Calculated properties

LDA run on rhombohedral CrCsSe2 (R-3m, No. 166) finished: largest spin moment on one atom = 2.988 μB
HSE06+D3 run on tetragonal Cl6IP (P-42_1m, No. 113) finished: volume = 33.0 Å³/atom
LDA run on tetragonal Al2CrGe (I4/mmm, No. 139) finished: magnetic moment = 0.00 μB/atom
HSE06 run on rhombohedral In6O12W (R-3, No. 148), +1.6% biaxial strain parallel to (10-10) finished: volume = 12.5 Å³/atom [lab value: unstrained In6O12W (R-3): volume = 12.19 Å³/atom (diffraction)]
r2SCAN+rVV10 run on orthorhombic FeMnO7Sr3 (Cmcm, No. 63) (remark: not the ground state) finished: magnetic moment = 0.58 μB/atom
PBEsol+D3(BJ) run on hexagonal CCdFKO3 (P-6m2, No. 187) finished: formation energy = -1.86 eV/atom
rev-vdW-DF2 run on orthorhombic C7Si4Sn (Amm2, No. 38), lattice parameters set to GeSi4C7 values finished: density of states within about 0.4 eV of the Fermi level = 0.208 states/eV per atom
vdW-DF2 run on rhombohedral As5Ga3In3P (R3, No. 146), uniaxial [0001] strain of +0.5% finished: energy relative to the unstrained cell = 0.177 meV/atom, uniaxial stress, positive in tension = 0.438 GPa
r²SCAN run on tetragonal CuN2Na5 (I4/mmm, No. 139), 6 GPa finished: lattice constant a = 6.328 Å, lattice constant c = 7.924 Å, density = 2.161 g/cm³, mean distance to the nearest neighbour = 2.070 Å, shortest distance from Na to its first shell of neighbours = 2.152 Å, longest distance from Na to its first shell of neighbours = 2.244 Å
GFN1-xTB (tight binding) run on WSe2 (P-6m2), at 1 GPa finished: electron effective mass = 0.57 m_e
r²SCAN run on NbAg2 (P6/mmm), +3.38% shear strain between [0001] and [1-100] finished: mean distance to the nearest neighbour = 2.700 Å, shortest distance from Ag to its first shell of neighbours = 2.700 Å, longest distance from Ag to its first shell of neighbours = 3.066 Å
AM05 run on trigonal Ag2CoCu3Sn6 (P3m1, No. 156) finished: density of states within about 0.4 eV of the Fermi level = 0.428 states/eV per atom
r²SCAN run on Cr4Mn2CAs (P-3m1) finished: bulk modulus = 200 GPa
LDA run on stannite Cu2SiTe4Zn (I-42m, No. 121) finished: calculated band gap = 0.24 eV [lab value: band gap = 1.47 eV (tetragonal)]
SCAN+rVV10 run on Pb4MgSeTe4 (I4/mmm) finished: volume = 31.9 Å³/atom
PET-OMAD-S (machine-learned potential) run on cubic AlNb6Pb (Pm-3, No. 200) finished: volume = 17.9 Å³/atom
r²SCAN run on trigonal CuIn2Ni2 (P-3m1, No. 164), -1.5% biaxial strain parallel to (0001) finished: lattice constant a = 4.087 Å, lattice constant c = 5.370 Å, density = 8.777 g/cm³, mean distance to the nearest neighbour = 2.508 Å, shortest distance from Cu to its first shell of neighbours = 2.473 Å, longest distance from Cu to its first shell of neighbours = 2.473 Å
revTPSS run on monoclinic Ag3P11 (Cm, No. 8) finished: hole mass (harmonic mean over directions) = 0.337 m_e
SevenNet-0 (machine-learned potential) run on tetragonal Al4Ni3Ru (P4/mmm, No. 123) finished: elastic constant C44 = 63.91 GPa, Poisson's ratio (Hill average) = 0.393, longitudinal speed of sound in a polycrystal = 6.033 km/s, transverse speed of sound in a polycrystal = 2.530 km/s, elastic Debye temperature = 367.5 K
r²SCAN run on hexagonal NScSn (P-6m2, No. 187) finished: density of states within about 0.2 eV of the Fermi level = 0.247 states/eV per atom
GGA-PBEsol run on tetragonal Se4SnTi (P-42c, No. 112), 3 GPa finished: volume = 25.2 Å³/atom
HSE06 run on tetragonal Ge2Mn2U (I4/mmm, No. 139) finished: spin polarisation near the Fermi level = -5.38 %, largest spin moment on one atom = 3.584 μB
GGA-PBEsol run on monoclinic CoHf4Pt3 (Pm, No. 6) finished: volume = 17.6 Å³/atom
GGA-PBEsol run on tetragonal Co2CrNNi (P4/mmm, No. 123) finished: calculated band gap = 0.00 eV
N12 run on orthorhombic Al2CuPt (Cmme, No. 67) finished: formation energy = -0.60 eV/atom
r2SCAN+D3(BJ) run on BrI (Cmcm) finished: electron effective mass = 0.67 m_e
HSE06 run on monoclinic Hf2O8TiZr (C2/m, No. 12), +1.5% equibiaxial strain in (001), other strain components zero finished: mean distance to the nearest neighbour = 2.029 Å, shortest distance from Ti to its first shell of neighbours = 1.987 Å, longest distance from Ti to its first shell of neighbours = 2.029 Å
HSE06 run on hexagonal NbS (niobium(II) sulfide) (P6_3/mmc, No. 194), input structure: wurtzite (B4) finished: calculated band gap = 0.00 eV
PET-OMat-S (machine-learned potential) run on trigonal Co4In3SbSn2 (P3m1, No. 156) finished: bulk modulus = 84 GPa
vdW-DF2 run on orthorhombic germanium(II) sulfide (Pnma, No. 62), sheared by +1.8% between the [100] and [010] axes finished: energy relative to the unstrained cell = 0.145 meV/atom, shear stress = 0.116 GPa
r2SCAN+D3(BJ) run on TaPt3Se8 (C2/m), at 6 GPa finished: volume = 19.7 Å³/atom
QSGW run on tetragonal Ca2HfO6Ti (I4/m, No. 87) finished: calculated band gap = 5.89 eV